Crystal, Symmetry, Case, Theory, Remark, Result, observed
tetragonal Co7IrTi8, "I4/mmm, tetragonal", under 12 GPa, DFT-r2SCAN, -, magnetic moment 0.44 Bohr magnetons per atom, -
tetragonal NaNbO6W, "P-421m, tetragonal", +1% (001) biaxial strain, DFT-PBEsol, -, mean atomic volume 12.5 Å³ per atom, -
tetragonal Al4Co3Rh, "P4/mmm, tetragonal", -, DFT-r2SCAN, -, unit cell dimension a 2.867 Å; lattice constant c 11.44 Å; crystal density 6.845 g/cc; mean distance to the closest neighbouring atom 2.469 Å; shortest Rh nearest-neighbour distance 2.548 Å; largest Rh–ligand distance in the first coordination shell 2.926 Å, -
Pb3Si13, R3m, at 6 GPa, DFT-r2SCAN, -, electronic DOS in a window of about ±0.4 eV centered on the Fermi energy 0.135 states/eV per atom, -
orthorhombic LaN2OTa, "Fmmm, orthorhombic", "+1.5% biaxial strain in (001), no Poisson relaxation", PBE0, -, calculated E_g (direct) 2.232 eV, "unstrained LaN2OTa (alloy, Imma): band gap = 2.0 eV (optical measurement)"
triclinic Al3AsSe4Zn, "P1, triclinic", -, DFT-PBEsol, -, E_f -0.71 eV atom⁻¹, -
orthorhombic AuCuHf2Sc4, "Pmmm, orthorhombic", strained +3% in shear between [010] and [001], DFT-r2SCAN, -, mean distance to the closest neighbouring atom 2.929 Å; shortest Au nearest-neighbour distance 2.869 Å; largest Au–ligand distance in the first coordination shell 3.204 Å, -
rhombohedral AsF6In, "R-3, rhombohedral", -, DFT-HSE06, -, unit cell dimension a 7.653 Å; lattice constant c 7.821 Å; crystal density 3.814 g/cc; mean distance to the closest neighbouring atom 1.905 Å, "a = 7.58, c = 7.9 Å (powder X-ray diffraction)"
orthorhombic CuY, "Cmcm, orthorhombic", -, DFT-HSE06, -, mean atomic volume 22.0 Å³ per atom, -
tetragonal AgCdLiS4Si, "I-4, tetragonal", -, DFT-HSE06, -, electron band mass 0.27 mₑ, -
monoclinic C20H8Cl4N2, "P21/c, monoclinic", -, r2SCAN+D3(BJ), -, mean atomic volume 11.6 Å³ per atom, "volume = 11.88 Å³/atom (150 K, diffraction)"
monoclinic Al2As8Ga5In, "C2, monoclinic", under 1.5 GPa, DFT-HSE06, -, electron band mass 0.09 mₑ, -
EuRuAs, P4/nmm, -, LDA (VWN), -, magnetic moment 2.38 Bohr magnetons per atom, -
K2NiF4-type calcium orthogermanate, "I4/mmm, tetragonal", +1.5% (001) biaxial strain, DFT (LDA), -, harmonic mean of the directional hole effective masses 1.197 mₑ; ΔE vs. the undeformed cell 4.224 meV/atom; mean in-plane stress (negative in compression) 4.094 GPa, -
tetragonal Pb3Pd4Sr2Zn, "P-4m2, tetragonal", -, DFT-PBEsol, without LO-TO splitting, highest-frequency Γ mode without LO–TO splitting 181 cm^-1, -
CoTiF6, Fm-3m, -, MACE-MPA-0 (machine-learned potential), -, mean atomic volume 15.2 Å³ per atom, -